Computed values

Crystal; Space group; System; Functional; Calculated E_gap [eV]; measured
Sn2ZrTiO6; I4mm, no. 107; -; TASK; 2.19; -
Cd3Al2GaAs3Se3; Cm, no. 8; -; HSE12; 2.03; -
CdZnSSe; Pmn21, no. 31; (100)-oriented surface, 8.1-Å-thick slab; DFT-HSE06; 2.91; Cd0.5Zn0.5S0.5Se0.5 (wurtzite, P63mc): band gap 2.43 eV (film, 300 K, optical transmission)
AgRa2ReS6; Fm-3m; -; SCAN; 0.00; -
Y2Se3; C2/c, no. 15; (010)-oriented surface, 18.0-Å-thick slab; DFT-HSE06; 2.37; -
HoIn3; Pm-3m; -; DFT-PBEsol; 0.00; -
SrIrRhO6; P312; -; TPSS; 0.00; -
CdSnAsSb; Cc, no. 9; (010)-oriented surface, 9.0-Å-thick slab; DFT-HSE06; 1.03; -
ZrAuIn; P-62m, no. 189; (10-10)-oriented surface, 18.7-Å-thick slab; BEEF-vdW; 0.00; -
BaPdAg2Ga4; R-3m; (10-10) surface, 3.8 Å film; DFT (LDA); 0.00; -
Nb4W3Mo2; P-3m1; (10-10) surface, 7.8 Å film; DFT-HSE06; 0.00; -
Y4CuIn; P21/m, no. 11; (010)-oriented surface, 7.0-Å-thick slab; DFT-HSE06; 0.00; -